Computed values

PET-OMat-S (machine-learned potential) predicts that α-alane (AlH3) has an enthalpy of formation of -0.03 eV/atom. When AlH3 (R-3c) is measured, the formation enthalpy is -11.4 kJ/mol, or -0.0295 eV/atom.
PET-OMAD-S (machine-learned potential) predicts that SrZn5 [P6/mmm] has an enthalpy of formation of -0.22 eV/atom.
LDA predicts that nickeline (NiAs) [P63/mmc] has an enthalpy of formation of -0.30 eV/atom. In experiments on it, the formation enthalpy is -72 kJ/mol (hexagonal, 298 K).
PBEsol predicts that Mg4H3F5 [Imm2] has an enthalpy of formation of -2.29 eV/atom.
r2SCAN predicts that L12 Pt3Y [Pm-3m] has an enthalpy of formation of -1.07 eV/atom. In experiments on Pt3Y (Pm-3m), the formation enthalpy is -347.6 kJ/mol (direct synthesis calorimetry).
AM05 gives ScIn2GaN4 [R-3m] (remark: doubtful: it includes the strain energy of another functional's geometry) an enthalpy of formation of -0.55 eV/atom.
PBEsol gives CaB6 [Pm-3m] an enthalpy of formation of -0.39 eV/atom. Measurements on it find a formation enthalpy of -28.6 kcal/mol, or -0.177 eV/atom (298 K).
PET-OMat-S (machine-learned potential) gives In2BP2As [I-4m2] an enthalpy of formation of 0.09 eV/atom.